PBE+D3 predicts that lutetium fluoride (P-3m1) has an orientationally averaged electronic relative permittivity εr,∞ of 2.372, a directionally averaged long-wavelength refractive index of 1.540 and a birefringence (ne − no) of 0.000. Measurements on LuF3 (Pnma) find an electronic permittivity of 2.453 (along c, 295 K, polarized infrared reflectance) and a refractive index of 1.525 (at 589 nm, only one index listed).
PBE predicts that wurtzite copper(I) iodide (+1.6% strain applied along the [0001] axis) (remark: doubtful) has an orientationally averaged electronic relative permittivity εr,∞ of 6.181 and a directionally averaged long-wavelength refractive index of 2.486. In experiments on unstrained CuI (phase not stated), the refractive index is 2.346 (at 589 nm, cubic form). In experiments on unstrained CuI (zincblende, F-43m), the electronic permittivity is 5.5.
PBEsol predicts that layered hexagonal AlN (P63/mmc) (-2.4% uniaxial strain along [0001]) has an orientationally averaged electronic relative permittivity εr,∞ of 4.638, a directionally averaged long-wavelength refractive index of 2.154 and a birefringence (ne − no) of 0.076. Experiment gives unstrained AlN (P63mc) an electronic permittivity of 4.6. Experiment gives unstrained AlN (wurtzite, P63mc) a refractive index of 2.15 (300 K, infrared).
PBE predicts that zinc-blende ZnTe (uniaxially strained by +1.6% along [001], zero transverse strain) (remark: doubtful) has an orientationally averaged electronic relative permittivity εr,∞ of 9.238. Experimentally, unstrained ZnTe (F-43m) has an electronic permittivity of 7.28.
PBEsol gives CuAlSSe (Pmm2) (remark: doubtful) an orientationally averaged electronic relative permittivity εr,∞ of 7.474 and a directionally averaged long-wavelength refractive index of 2.734.
PBE+D3(BJ) predicts that wurtzite aluminum antimonide (remark: doubtful) has an orientationally averaged electronic relative permittivity εr,∞ of 11.48. In experiments on AlSb (F-43m), the electronic permittivity is 10.2 (optical dielectric constant).
PBE gives rock-salt silver chloride an orientationally averaged electronic relative permittivity εr,∞ of 4.947, a directionally averaged long-wavelength refractive index of 2.224 and a birefringence (ne − no) of 0.000. In the lab, it shows an electronic permittivity of 4 and a refractive index of 1.98 (infrared window material).
PBEsol predicts that ordered Cd0.5Zn0.5Se (P3m1) (lattice parameters set to CdZnS2 values) (remark: doubtful) has an orientationally averaged electronic relative permittivity εr,∞ of 7.524 and a directionally averaged long-wavelength refractive index of 2.743.
PBEsol gives InGa2P3 (P3m1) (remark: doubtful) an orientationally averaged electronic relative permittivity εr,∞ of 11.14 and a directionally averaged long-wavelength refractive index of 3.338.
AM05 predicts that ScAlN2 (P3m1) has an orientationally averaged electronic relative permittivity εr,∞ of 5.915, a directionally averaged long-wavelength refractive index of 2.432 and a birefringence (ne − no) of -0.004.
PBEsol gives InGa3AlP5 (R3m) (+1.5% biaxial strain parallel to (0001)) (remark: doubtful) an orientationally averaged electronic relative permittivity εr,∞ of 10.43 and a directionally averaged long-wavelength refractive index of 3.230.
PBE gives zinc-blende AlP (F-43m) (+3% biaxial strain in the (111) plane) an orientationally averaged electronic relative permittivity εr,∞ of 8.269, a directionally averaged long-wavelength refractive index of 2.876 and a birefringence (ne − no) of -0.054. Experiment gives unstrained AlP (sphalerite, F-43m) an electronic permittivity of 7.5 (derived from refractive index measurements). Experiment gives unstrained AlP (zincblende, F-43m) a refractive index of 3 (at 500 nm).
PBE gives ordered Ga0.5Al0.5N (P3m1) an orientationally averaged electronic relative permittivity εr,∞ of 5.077, a directionally averaged long-wavelength refractive index of 2.253 and a birefringence (ne − no) of 0.038. Experimentally, Ga0.5Al0.5N (alloy, P63mc) has an electronic permittivity of 4.4 (film, in the basal plane, infrared ellipsometry).
PBEsol predicts that Cd4Zn2S3Se3 (P3m1) (remark: doubtful) has an orientationally averaged electronic relative permittivity εr,∞ of 7.284 and a directionally averaged long-wavelength refractive index of 2.699.
PBE gives HfSiC2 (P63mc) (remark: doubtful) an orientationally averaged electronic relative permittivity εr,∞ of 11.71 and a directionally averaged long-wavelength refractive index of 3.421.
PBE+D3(BJ) gives potassium hexachloroniobate(V) (F-43m) an orientationally averaged electronic relative permittivity εr,∞ of 3.371, a directionally averaged long-wavelength refractive index of 1.836 and a birefringence (ne − no) of 0.000.
PBEsol predicts that CaZn2P2 (P-3m1) (-1.5% biaxial strain parallel to (11-20)) (remark: doubtful) has an orientationally averaged electronic relative permittivity εr,∞ of 11.47 and a directionally averaged long-wavelength refractive index of 3.387.
PBEsol predicts that ruthenium diselenide (Pnnm) (uniaxially strained by -2.4% along [010], zero transverse strain) (remark: doubtful) has an orientationally averaged electronic relative permittivity εr,∞ of 18.93 and a directionally averaged long-wavelength refractive index of 4.351.
PBEsol gives layered lithium cobalt oxide (remark: doubtful) an orientationally averaged electronic relative permittivity εr,∞ of 8.864 and a directionally averaged long-wavelength refractive index of 2.977.
PBEsol gives ordered Ge0.5Sn0.5O2 (Cmmm) (remark: doubtful) an orientationally averaged electronic relative permittivity εr,∞ of 4.647.
PBEsol predicts that h-ScN (P63/mmc) (remark: doubtful) has an orientationally averaged electronic relative permittivity εr,∞ of 8.425 and a directionally averaged long-wavelength refractive index of 2.902. Experiment gives ScN (Fm-3m) an electronic permittivity of 8.3 (film, spectroscopic ellipsometry) and a refractive index of 2.46.
PBE predicts that Cu3TeS3Cl (R3m) (-1.6% biaxial strain in the (10-10) plane) (remark: doubtful) has an orientationally averaged electronic relative permittivity εr,∞ of 10.32 and a directionally averaged long-wavelength refractive index of 3.212.
PBE predicts that MgSb2O6 (P42/mnm) (-1.5% biaxial strain in the (001) plane) (remark: doubtful) has an orientationally averaged electronic relative permittivity εr,∞ of 4.251 and a directionally averaged long-wavelength refractive index of 2.062. As measured, unstrained MgSb2O6 (bystromite, P42/mnm) has a refractive index of 1.885 (at 589 nm).
PBE+D3(BJ) predicts that 1T-SnSSe (+1.2% strain applied along the [11-20] axis) (remark: doubtful) has an orientationally averaged electronic relative permittivity εr,∞ of 10.38 and a directionally averaged long-wavelength refractive index of 3.222.